Task: estimate the GGA-PBEsol result for SeTiO4 in Cmmm.
Answer: crystal density 4.835 g/cc, mean nearest-neighbour (NN) spacing 1.974 Å, a-axis lattice constant 6.563 Å, b-axis lattice constant 6.611 Å, cell parameter along the c axis 3.021 Å and average distance from the Se site to its 6 nearest neighbors 2.021 Å

Q: What does r²SCAN give for cubic K₃SbCl₆ in Fm3̄m?
A: The crystal density is 2.190 g/cc, the mean nearest-neighbour (NN) spacing is 2.920 Å, the a-axis lattice constant is 11.11 Å and the average distance from the Sb site to its 6 nearest neighbors is 2.631 Å.

Task: estimate the GGA-PBEsol result for monoclinic Ni-Ag-Al compound NiAg₃Al₃ in Cm.
Answer: crystal density 7.389 g/cc, mean nearest-neighbour (NN) spacing 2.552 Å, a-axis lattice constant 10.47 Å, b-axis lattice constant 2.949 Å, cell parameter along the c axis 6.861 Å and interaxial angle β in the conventional cell 100.5 °

Q: What does DFT-LDA give for trigonal Ag-Cu-Sn compound Ag₅CuSn₆ in P3̄m1?
A: The crystal density is 8.646 g/cc, the mean nearest-neighbour (NN) spacing is 2.716 Å, the a-axis lattice constant is 4.253 Å, the cell parameter along the c axis is 16.12 Å and the average distance from the Ag site to its 8 nearest neighbors is 2.792 Å.

Task: estimate the GGA-PBEsol result for cubic cerium boride (CeB₆) in Pm3̄m.
Answer: crystal density 4.975 g/cc, mean nearest-neighbour (NN) spacing 1.819 Å, a-axis lattice constant 4.090 Å and average distance from the Ce site to its 24 nearest neighbors 3.004 Å
Experimentally, it has a density of 4.8 g/cm³ (nominal MB6, borothermal reduction, pycnometry) and a = 4.141 Å (cubic hexaboride).

Task: estimate the GGA-PBEsol result for B2 ScAl in Pm3̄m.
Answer: crystal density 3.196 g/cc, mean nearest-neighbour (NN) spacing 2.896 Å, a-axis lattice constant 3.344 Å and average distance from the Al site to its 8 nearest neighbors 2.896 Å
Measurements on ScAl (Pm-3m) find a = 3.45 Å (CsCl type, 298 K).

Task: estimate the GGA-PBEsol result for Li2YTe2F in Cmmm.
Answer: crystal density 3.992 g/cc, mean nearest-neighbour (NN) spacing 2.601 Å, a-axis lattice constant 7.916 Å, b-axis lattice constant 9.174 Å, cell parameter along the c axis 4.319 Å and average distance from the Li site to its 8 nearest neighbors 3.150 Å

Q: What does GGA-PBE give for tetragonal magnesium titanium oxide (MgTiO₃) in P4mm?
A: The crystal density is 3.084 g/cc, the mean nearest-neighbour (NN) spacing is 1.887 Å, the a-axis lattice constant is 3.727 Å, the cell parameter along the c axis is 4.657 Å and the average distance from the Mg site to its 12 nearest neighbors is 2.695 Å.
Experimentally, MgTiO3 (geikielite, ilmenite type, R-3) has a density of 3.896 g/cm³ (299 K, X-ray diffraction).

Q: What does GGA-PBE give for rhombohedral Ga₃Al₂N₂As₃ in R3m?
A: The crystal density is 4.749 g/cc, the mean nearest-neighbour (NN) spacing is 2.175 Å, the a-axis lattice constant is 3.688 Å, the cell parameter along the c axis is 45.93 Å and the average distance from the N site to its 4 nearest neighbors is 2.121 Å.

Task: estimate the GGA-PBEsol result for fcc Cu.
Answer: crystal density 9.396 g/cc, mean nearest-neighbour (NN) spacing 2.514 Å, a-axis lattice constant 3.555 Å and average distance from the Cu site to its 12 nearest neighbors 2.514 Å
As measured, Cu (Fm-3m) has a density of 8.93 g/cm³ (cubic, 298 K) and a = 3.61 Å (cubic).

Q: What does r²SCAN give for C2Si3 in C2/m?
A: The crystal density is 2.958 g/cc, the mean nearest-neighbour (NN) spacing is 1.802 Å, the a-axis lattice constant is 16.71 Å, the b-axis lattice constant is 3.164 Å, the cell parameter along the c axis is 4.782 Å and the interaxial angle β in the conventional cell is 106.0 °.

Task: estimate the GGA-PBE result for inverse perovskite Ti₃AlN (+1.5% uniaxial strain along [110]).
Answer: crystal density 4.346 g/cc, mean nearest-neighbour (NN) spacing 2.230 Å, shortest Al–X distance (X in the first shell) 2.906 Å, d_max from Al to its first coordination shell 2.963 Å and mean transverse normal strain -0.597 %

Q: What does GGA-PBE give for monoclinic HfGe₂SiO₈ in P2?
A: The crystal density is 6.804 g/cc, the mean nearest-neighbour (NN) spacing is 1.841 Å, the a-axis lattice constant is 4.542 Å, the b-axis lattice constant is 5.318 Å, the cell parameter along the c axis is 4.860 Å and the interaxial angle β in the conventional cell is 93.81 °.

Task: estimate the r²SCAN result for monoclinic molybdenum carbide (Mo₆C₅) in C2/m.
Answer: crystal density 8.803 g/cc, mean nearest-neighbour (NN) spacing 2.135 Å, a-axis lattice constant 5.276 Å, b-axis lattice constant 9.147 Å, cell parameter along the c axis 5.265 Å and interaxial angle β in the conventional cell 109.3 °

Task: estimate the GGA-PBEsol result for Pt2Cu in I4/mcm.
Answer: crystal density 17.80 g/cc, mean nearest-neighbour (NN) spacing 2.480 Å, a-axis lattice constant 6.079 Å, cell parameter along the c axis 4.580 Å and average distance from the Pt site to its 5 nearest neighbors 2.585 Å

Q: What does r²SCAN give for trigonal hafnium tantalum niobium nitride (HfTaNb₂N₄) in P3m1?
A: The crystal density is 11.29 g/cc, the mean nearest-neighbour (NN) spacing is 2.230 Å, the a-axis lattice constant is 2.975 Å, the cell parameter along the c axis is 11.53 Å and the average distance from the Hf site to its 6 nearest neighbors is 2.277 Å.

Q: What does PBE+D3(BJ) give for rhombohedral gallium sulfide (GaS) in R3m?
A: The crystal density is 3.900 g/cc, the mean nearest-neighbour (NN) spacing is 2.355 Å, the a-axis lattice constant is 3.608 Å, the cell parameter along the c axis is 23.07 Å and the d_min(Ga–any atom) is 2.355 Å.
In experiments on it, a = 3.601, c = 23.38 Å (3-layer polytype, powder, X-ray diffraction). In experiments on GaS (hexagonal (lamellar), P63/mmc), the density is 3.86 g/cm³.

Q: What does GGA-PBEsol give for trigonal tantalum tungsten molybdenum phosphide (TaWMoP₃) in P3m1?
A: The crystal density is 10.48 g/cc, the mean nearest-neighbour (NN) spacing is 2.457 Å, the a-axis lattice constant is 3.232 Å, the cell parameter along the c axis is 9.694 Å and the average distance from the W site to its 6 nearest neighbors is 2.452 Å.

Q: What does GGA-PBEsol give for cubic perovskite RbCdF₃?
A: The crystal density is 4.902 g/cc, the mean nearest-neighbour (NN) spacing is 2.393 Å, the a-axis lattice constant is 4.420 Å and the average distance from the Cd site to its 6 nearest neighbors is 2.210 Å.
In the lab, it shows a density of 4.971 g/cm³ (perovskite (cubic), 298 K, X-ray) and a = 4.398 Å (cubic perovskite, x-ray diffraction).

Task: estimate the GGA-PBEsol result for tetragonal ordered InTe₀.₅S₀.₅ in P4/mbm.
Answer: crystal density 5.869 g/cc, mean nearest-neighbour (NN) spacing 2.731 Å, a-axis lattice constant 8.029 Å and cell parameter along the c axis 6.834 Å

Q: What does GGA-PBE give for monoclinic ordered AlP₀.₃₇₅As₀.₆₂₅ in Cm (Cm order with 50% unlike pairs)?
A: The crystal density is 3.154 g/cc, the mean nearest-neighbour (NN) spacing is 2.423 Å, the a-axis lattice constant is 26.16 Å, the b-axis lattice constant is 3.994 Å, the cell parameter along the c axis is 6.912 Å and the interaxial angle β in the conventional cell is 95.02 °.

Task: estimate the GGA-PBE result for ZrW2 in Fd-3m (+1.5% biaxial strain in the (001) plane).
Answer: crystal density 13.43 g/cc, mean nearest-neighbour (NN) spacing 2.849 Å, shortest W–X distance (X in the first shell) 2.704 Å, d_max from W to its first coordination shell 2.745 Å and lattice strain Δd/d0 of the (001) planes -1.546 %
Measurements on unstrained ZrW2 (Cu2Mg type, Fd-3m) find a density of 14.31 g/cm³.

Q: What does GGA-PBE give for monoclinic MgHgB₄C₄ in P2/m?
A: The crystal density is 4.177 g/cc, the mean nearest-neighbour (NN) spacing is 1.761 Å, the a-axis lattice constant is 4.628 Å, the b-axis lattice constant is 2.743 Å, the cell parameter along the c axis is 10.04 Å and the interaxial angle β in the conventional cell is 99.53 °.

Q: What does GGA-PBE give for rhombohedral ordered Zr₀.₅Ti₀.₅N in R3̄m?
A: The crystal density is 6.369 g/cc, the mean nearest-neighbour (NN) spacing is 2.193 Å, the a-axis lattice constant is 3.139 Å, the cell parameter along the c axis is 15.31 Å and the average distance from the Ti site to its 6 nearest neighbors is 2.167 Å.

Task: estimate the rev-vdW-DF2 result for orthorhombic tungsten tin selenide (WSnSe₄) in Pmn2₁.
Answer: crystal density 6.968 g/cc, mean nearest-neighbour (NN) spacing 2.553 Å, a-axis lattice constant 3.588 Å, b-axis lattice constant 6.921 Å, cell parameter along the c axis 11.87 Å and average distance from the Se site to its first coordination shell 2.643 Å

Task: estimate the GGA-PBEsol result for cubic Mg-Ag-In-Sn compound MgAgInSn in F4̄3m.
Answer: crystal density 6.874 g/cc, mean nearest-neighbour (NN) spacing 3.061 Å, a-axis lattice constant 7.070 Å and average distance from the In site to its 8 nearest neighbors 3.061 Å

Q: What does GGA-PBE give for tetragonal GePb₃ in P4̄m2?
A: The crystal density is 7.480 g/cc, the mean nearest-neighbour (NN) spacing is 2.880 Å, the a-axis lattice constant is 4.720 Å, the cell parameter along the c axis is 6.917 Å and the average distance from the Pb site to its 4 nearest neighbors is 2.961 Å.

Task: estimate the GGA-PBE result for hexagonal vanadium molybdenum nitride (VMoN₂) in P6̄m2.
Answer: crystal density 7.722 g/cc, mean nearest-neighbour (NN) spacing 2.107 Å, a-axis lattice constant 2.842 Å, cell parameter along the c axis 10.75 Å and average distance from the V site to its 6 nearest neighbors 2.078 Å

Task: estimate the GGA-PBE result for rhombohedral CsScPBr in R3m.
Answer: crystal density 3.955 g/cc, mean nearest-neighbour (NN) spacing 2.925 Å, a-axis lattice constant 4.076 Å, cell parameter along the c axis 25.28 Å and average distance from the Cs site to its 6 nearest neighbors 3.587 Å

Q: What does GGA-PBEsol give for tetragonal strontium zirconium tin oxide (Sr₂ZrSnO₆) in I4/m?
A: The crystal density is 5.914 g/cc, the mean nearest-neighbour (NN) spacing is 2.169 Å, the a-axis lattice constant is 5.720 Å, the cell parameter along the c axis is 8.258 Å and the d_min(Sn–any atom) is 2.058 Å.

Task: estimate the GGA-PBE result for rhombohedral In₄P₂AsBi in R3m.
Answer: crystal density 5.510 g/cc, mean nearest-neighbour (NN) spacing 2.649 Å, a-axis lattice constant 4.392 Å, cell parameter along the c axis 43.57 Å and average distance from the Bi site to its 4 nearest neighbors 2.881 Å

Task: estimate the GGA-PBE result for tetragonal gallium phosphide (GaP) in P4/mmm.
Answer: crystal density 5.027 g/cc, mean nearest-neighbour (NN) spacing 2.787 Å, a-axis lattice constant 3.163 Å, cell parameter along the c axis 3.325 Å and average distance from the P site to its 12 nearest neighbors 2.912 Å
Experiment gives GaP (zinc blende, F-43m) a density of 4.1 g/cm³ (direct measurement).